Calculated properties

Q: What does BLYP give for monoclinic LiGaSTe [Cc] (remark: doubtful)?
A: The directionally averaged hole effective mass (harmonic mean) is 0.519 m₀.

Task: estimate the rev-vdW-DF2 result for trigonal MgYNi2Ga2 [P-3m1].
Answer: volume per atom 16.5 A^3/atom

Q: What does r2SCAN-L give for orthorhombic Zn2SnO4 [Cmmm]?
A: The calculated band-gap energy is 0.85 eV.

Q: What does DFT-PBEsol give for trigonal LaAu2ZnGa2 [P-3m1]?
A: The mean density of states in a window of roughly ±0.2 eV centred on EF is 0.466 states/eV per atom, the Voigt–Reuss–Hill shear modulus is 27.63 GPa, the VRH Young's modulus is 75.70 GPa, the elastic tensor component C11 is 163.1 GPa, the elastic tensor component C12 is 91.05 GPa and the elastic tensor component C13 is 66.47 GPa.

Q: What does optB88-vdW give for Y2S [P63mc] (remark: doubtful: it includes the strain energy of another functional's geometry)?
A: The E_form is -1.49 eV/atom.

Q: What does MACE-MPA-0 (machine-learned potential) give for orthorhombic Na3InP2 [Ibam]?
A: The volume per atom is 25.5 A^3/atom.
Experimentally, Na3InP2 (P21/c) has a volume of 22.15 Å³/atom (diffraction).

Task: estimate the DFT-r2SCAN result for hexagonal AuZn [P-6m2] (lattice fixed to that of AuAl).
Answer: lowest zone-center optical phonon frequency (negative if imaginary) 132.9 1/cm

Q: What does MACE-MPA-0 (machine-learned potential) give for rhombohedral BaB2PbO6 [R-3]?
A: The Voigt–Reuss–Hill shear modulus is 30.85 GPa, the VRH Young's modulus is 82.38 GPa, the elastic tensor component C11 is 162.6 GPa, the elastic tensor component C12 is 65.63 GPa, the elastic tensor component C13 is 58.03 GPa and the elastic tensor component C33 is 93.78 GPa.

Task: estimate the TASK result for CsRbTlInO4 [P2/m].
Answer: calculated band-gap energy 2.23 eV

Task: estimate the DFT-r2SCAN result for Ca2SF2 [P-3m1] (+1.5% shear strain between [0001] and [1-100]).
Answer: static dielectric constant 8.7

Task: estimate the DFT-r2SCAN result for Ga2Al2As3Bi [Fmm2] (remark: without LO-TO splitting).
Answer: highest phonon wavenumber at q = 0 (without LO–TO splitting) 357 1/cm

Q: What does DFT-r2SCAN give for tetragonal Cs3Ag2Cl2Br3 [I4/mmm] (under uniaxial strain of +1% in the [110] direction)?
A: The volume per atom is 37.6 A^3/atom.